Simulation summary

DFT-PBE run on rock-salt ZrC [Fm-3m] finished: unit-cell parameter a = 4.708 Å [observed: a = 4.696 Å (polycrystal, 97.3% dense, XRD with Si internal standard)]
DFT-PBE run on Al4C3 [C2/m], Pb substituting for Al (site 1 of 2), under +1.2% of biaxial strain in the (11-20) plane, 1 in 16 finished: unit-cell parameter a = 5.879 Å, b lattice parameter = 3.420 Å, unit cell dimension c = 8.698 Å, average bond length at the dopant site (4 nearest neighbors) = 2.231 Å, lattice volume change on a per-atom basis = 2.312 %